Calculated properties

r2SCAN+rVV10 run on NiCo3S4 (P-3m1) finished: volume = 13.2 Å³/atom
r2SCAN+rVV10 run on Ag5Au3Te4 (I4_1) finished: volume = 23.6 Å³/atom
r2SCAN+rVV10 run on simple cubic bismuth, no spin finished: volume = 33.8 Å³/atom [lab value: Bi (R-3m): volume = 35.39 Å³/atom (diffraction)]
r2SCAN meta-GGA run on CuTiSe2 (R3m), no spin finished: volume = 19.1 Å³/atom
r2SCAN+U+rVV10 run on Zn2MnSnO6 (C2) finished: volume = 11.2 Å³/atom
r2SCAN meta-GGA run on LaSmSiO5 (C2/c) finished: volume = 14.7 Å³/atom
r2SCAN meta-GGA run on NaSrTiRuO6 (I-4) finished: volume = 11.5 Å³/atom
r2SCAN+U run on MnFe2IrO6 (R32) finished: volume = 10.5 Å³/atom
r2SCAN meta-GGA run on GdZrO4 (P-1) finished: volume = 12.5 Å³/atom
r2SCAN+rVV10 run on Mg2Cr2S5 (C2/m) finished: volume = 18.1 Å³/atom
HSE06 hybrid DFT run on BaReO3 (Pnnm) finished: volume = 17.1 Å³/atom
r2SCAN+rVV10 run on SrCuScTe3 (Cmcm) finished: volume = 27.5 Å³/atom